Computed values

| Crystal | Symmetry | System | Method | Remark | V/N [Å³ per atom] | measured |
|---|---|---|---|---|---|---|
| Hf2W7 | P-3m1 | -2% isotropic strain within the (0001) plane | r2SCAN | - | 16 | - |
| Zr2IClBr4 | Cm | Cm order with 67% unlike pairs | r2SCAN+D3(BJ) | - | 32 | - |
| ZrCoNiCu | Pmmm | - | LDA | - | 12 | - |
| Ta2Mo5 | R-3m | - | r2SCAN | - | 16 | - |
| ZrAl6 | Fm-3m | - | OFR2 | - | 18 | - |
| Hg2Zn3Se3Te2 | Cm | - | r2SCAN | - | 28 | - |
| Ba3Sn2O7 | Cmmm | -1.6% isotropic strain within the (100) plane | MACE-MPA-0 (machine-learned potential) | - | 16 | - |
| Sc2Au2Cd3 | R-3m | -3.6% isotropic strain within the (0001) plane | PET-MAD-S 1.6 (machine-learned potential) | - | 20 | - |
| Ni3S4 (trinickel tetrasulfide) | Fd-3m | 4 GPa | MACE-MPA-0 (machine-learned potential) | - | 15 | Ni3S4 (Fd-3m) at ambient pressure: volume 16.05 Å³/atom (diffraction) |
| SbAlO3 | R3m | - | r2SCAN | - | 11 | - |
| Ti8NiZn3 | P4/mmm | - | r2SCAN | - | 16 | - |
| Sc2PdGa2 | Amm2 | - | r2SCAN | - | 18 | - |
| SiO2 (silicon(IV) oxide) | P-3m1 | - | rev-vdW-DF2 | - | 10 | SiO2 (P3221): volume 12.56 Å³/atom (diffraction) |
| Fe3Pt2PdNi6 | Pmm2 | 5 GPa | PBEsol | - | 12 | - |
| SrSi2-type barium silicide | - | -1.5% isotropic strain within the (001) plane | SevenNet-0 (machine-learned potential) | - | 26 | unstrained BaSi2 (P-3m1): volume 25.20 Å³/atom (diffraction) |
| PtAg | R-3m | - | EAM (force field) | - | 16 | - |
| W2IrAg | Pmm2 | 4 GPa | r2SCAN | - | 15 | - |
| Mn3P | P6_322 | - | rMS-RPBEl | not the ground state | 13 | Mn3P (I-4): volume 12.13 Å³/atom (diffraction) |
| Zr3Pd3Al2Ga | Ama2 | - | r2SCAN | - | 18 | - |
| V5Te4 | I4/m | 3 GPa | PBEsol | - | 19 | - |
| Pb2STe | R3m | - | r2SCAN | - | 31 | - |
| Cs4CdZnSi2 | C2/m | - | r2SCAN | - | 40 | - |
| Hf3ZrO8 | Cm | - | PBEsol | - | 10 | - |
| CsBe4As3 | P4/mmm | - | r2SCAN+D4 | - | 19 | - |